At the PBE level, a neutral N vacancy (site 1 of 3) in In2ScN3 in Cmc21 (24-atom cell) shows a calculated widest DOS gap near the Fermi level EF of 1.111 eV and a calculated energy separation between the highest filled and lowest empty states of 0.000 eV. According to r2SCAN+D3(BJ), Se(Te) (next to 2 Y) in Ba2YInTe5 in P21 (1/20 substitution) has a calculated widest DOS gap near the Fermi level EF of 1.164 eV and a calculated energy separation between the highest filled and lowest empty states of 1.164 eV. Measurements on undoped Ba2YInTe5 (Cmc21) find a band gap of 1.36 eV (powder, diffuse reflectance).